Simulation summary

We ran LDA on Mo3Se2S2Te2 (Cm, monoclinic) (at 3 GPa) and found that its theoretical smallest direct gap is 0.958 eV.
We ran DD-PBE0 on C6H8B2Te4 (P-1, triclinic) and found that its theoretical smallest direct gap is 3.104 eV.
When Sc6TeO12 (R-3, rhombohedral) is calculated with evGW@r2SCAN, the theoretical smallest direct gap is 6.796 eV and the median energy of the optical transitions is 11.33 eV.
We ran QSGW on ZnTe (P6422) and found that its theoretical smallest direct gap is 1.754 eV. When ZnTe (F-43m) is measured, the band gap is 2.39 eV (2 K).
We ran WC on B5PAs3Sb (R3m, rhombohedral) and found that its theoretical smallest direct gap is 1.588 eV.
When Pb3Mg2SSe4 (R3m, rhombohedral) is calculated with HSE, the theoretical smallest direct gap is 1.610 eV.
When TlK2PO4 (Imm2, orthorhombic) (+0.75% biaxial strain in the (001) plane) is calculated with DD-RSH-CAM, the theoretical smallest direct gap is 6.785 eV.
When SbI3 (P-31m, trigonal) (on the lattice of RuI3) is calculated with HSE, the theoretical smallest direct gap is 1.723 eV. In experiments on unstrained SbI3 (R-3), the band gap is 2.2 eV.
When pyrite-type SiN2 (+2.4% biaxial strain in the (001) plane) is calculated with mBJ, the theoretical smallest direct gap is 6.775 eV.
We ran HSE on AlAgS2 (P3m1, trigonal) and found that its theoretical smallest direct gap is 2.958 eV and its hole mass (harmonic mean over directions) is 0.660 m_e. Experiment gives AlAgS2 (chalcopyrite, I-42d) a band gap of 3.13 eV.
We ran HSE on Al2Zn2N2SO (Pm, monoclinic) (on the lattice of Zn2Ga2N2SO) and found that its theoretical smallest direct gap is 2.018 eV and its hole mass (harmonic mean over directions) is 0.562 m_e.
When TlAgGeF6 (F-43m, cubic) is calculated with HSE06@PBE, the theoretical smallest direct gap is 5.054 eV.
When GaYO3 (Pm-3m, cubic) (on the lattice of LaGaO3) is calculated with DD-r2SCANH, the theoretical smallest direct gap is 5.494 eV.
We ran rSCAN on SrNaSb (P63/mmc, hexagonal) (+1% uniaxial strain along [1-100], other dimensions held) and found that its theoretical smallest direct gap is 0.168 eV.
We ran B1WC on MgBaF4 (Cmcm, orthorhombic) and found that its theoretical smallest direct gap is 9.027 eV. As measured, MgBaF4 (Cmc21) has an optical gap of 9.5 eV (absorption onset from transmission and excitation spectra).
We ran HSE on Zn2Cd2MgO5 (P1, triclinic) (-1% biaxial strain in the (001) plane) and found that its theoretical smallest direct gap is 1.950 eV.
When orthorhombic tridymite (SiO2) (C2221, orthorhombic) (-1% uniaxial strain along [100]) is calculated with HSE, the theoretical smallest direct gap is 7.434 eV. Experimentally, unstrained SiO2 (P42/mnm) has an optical gap of 8.75 eV (single crystal, 290 K, optical absorption threshold).
When Al2GaAs3 (P3m1, trigonal) is calculated with HSE06@PBE, the theoretical smallest direct gap is 1.870 eV.
We ran r²SCAN on Be8CoIrAl2 (P-4m2) (-0.5% uniaxial strain along [100]) and found that its theoretical smallest direct gap is 0.670 eV.
We ran B3LYP on zinc-blende CdTe (F-43m, cubic) (+3% shear strain between [001] and [110]) and found that its theoretical smallest direct gap is 1.688 eV. As measured, unstrained CdTe (F-43m) has a band gap of 1.5 eV (bulk).
We ran HSE12s on B6As5Sb (Cm, monoclinic) (+1% biaxial strain in the (001) plane) and found that its theoretical smallest direct gap is 1.632 eV.
When Pb4Cs4I3Cl9 (Pm, monoclinic) (+2% biaxial strain in the (100) plane) is calculated with M05-2X, the theoretical smallest direct gap is 5.963 eV.
We ran revPBE0 on Ba5Se4Te (I4/m, tetragonal) and found that its theoretical smallest direct gap is 3.544 eV.
When C6H8O4 (P1, triclinic) (+2.4% biaxial strain in the (010) plane) is calculated with HSE06+D3, the theoretical smallest direct gap is 5.106 eV.